K₃Ta₂AsSe₁₁ (Cc, #9) was studied in LDA, where its a equals 14.576 Å, its length of lattice vector b equals 12.559 Å, its c equals 9.627 Å and its beta equals 100.10 degrees.
alpha-Sr₃(PO₄)₂ (R3̄m, #166) was studied in LDA, where its a equals 5.293 Å and its c equals 19.469 Å. When Sr3(PO4)2 (R-3m) is measured, a = 5.388, c = 19.786 Å (palmierite).
USi2 (I41/amd) was studied in BLYP, where its a equals 3.998 Å and its c equals 14.457 Å. Experiment gives it a = 3.922, c = 14.154 Å.
Sr₃Ga₃TaSi₂O₁₄ (P321, #150) was studied in PBE+D3, where its a equals 8.331 Å and its c equals 5.096 Å. Experimentally, it has a = 8.293, c = 5.078 Å (diffraction).